Calculated properties

crystal & space group & case & measured & functional & result \\
\hline
Cd$_5$S$_3$Se$_2$ & C2 & neutral selenium-on-sulfur antisite (SeS) (site 1 of 2), 30-atom supercell & - & RS-DDH & calculated largest spacing between adjacent energy levels near the Fermi level 1.935 eV; calculated energy gap between occupied and unoccupied states 1.935 eV \\
PbTi$_3$O$_7$ & P2$_1$/m & - & - & optB86b-vdW & calculated largest spacing between adjacent energy levels near the Fermi level 2.115 eV; calculated energy gap between occupied and unoccupied states 2.115 eV \\
Sn$_2$Pt$_2$SSe$_7$ & P1 & neutral sulfur-on-tin antisite (SSn), 36-atom supercell & - & GW (G0W0@r²SCAN) & calculated largest spacing between adjacent energy levels near the Fermi level 1.177 eV; calculated energy gap between occupied and unoccupied states 1.177 eV \\
MgO2 & Pa-3 & Li substituting for Mg, 1 in 16 & MgO2 (Pa-3): optical gap 4.41 eV (nanostructure, UV-Vis absorption) & WC & calculated largest spacing between adjacent energy levels near the Fermi level 3.653 eV; calculated energy gap between occupied and unoccupied states 0.000 eV \\
In$_5$AlAs$_6$ & C2 & neutral vacant indium site (VIn) (site 1 of 5), 36-atom supercell & - & HSE06 & calculated largest spacing between adjacent energy levels near the Fermi level 0.571 eV; calculated energy gap between occupied and unoccupied states 0.000 eV \\
strontium orthogermanate & Fddd & indium atom occupying a germanium lattice site (InGe), on 1 of 4 sublattice sites & - & HSE06 & calculated largest spacing between adjacent energy levels near the Fermi level 3.817 eV; calculated energy gap between occupied and unoccupied states 0.879 eV; total spin magnetic moment of the cell 1 μ_B; maximum spin magnetic moment on a single atom 0.234 μ_B \\
antifluorite Mg2Ge & Fm-3m & - & band gap 0.57 eV (optical indirect gap) & BLYP & calculated largest spacing between adjacent energy levels near the Fermi level 0.445 eV; calculated energy gap between occupied and unoccupied states 0.445 eV \\
Li$_2$CeN$_2$ & P-3m1 & - & - & DD-r²SCANH & calculated largest spacing between adjacent energy levels near the Fermi level 2.509 eV; calculated energy gap between occupied and unoccupied states 2.509 eV \\
Cu$_2$CdSiS$_4$ & Pmn2$_1$ & gadolinium atom occupying a cadmium lattice site (GdCd), on 1 of 4 sublattice sites & undoped Cu2CdSiS4 (orthorhombic, Pmn21): band gap 2.45 eV & PBEsol & calculated largest spacing between adjacent energy levels near the Fermi level 1.131 eV; calculated energy gap between occupied and unoccupied states 0.000 eV \\
InAl$_3$PAs$_3$ & Pm & neutral vacant arsenic site (VAs) (site 1 of 6), 32-atom supercell & - & PBEsol & calculated largest spacing between adjacent energy levels near the Fermi level 0.367 eV; calculated energy gap between occupied and unoccupied states 0.000 eV \\
Sn$_4$Ge$_4$SSe$_7$ & Pm & neutral vacant tin site (VSn) (site 3 of 3), 32-atom supercell & - & DD-r²SCANH & calculated largest spacing between adjacent energy levels near the Fermi level 0.576 eV; calculated energy gap between occupied and unoccupied states 0.576 eV \\
ScZn$_3$InO$_6$ & R3m & - & - & DD-RSH-CAM & calculated largest spacing between adjacent energy levels near the Fermi level 4.496 eV; calculated energy gap between occupied and unoccupied states 4.496 eV \\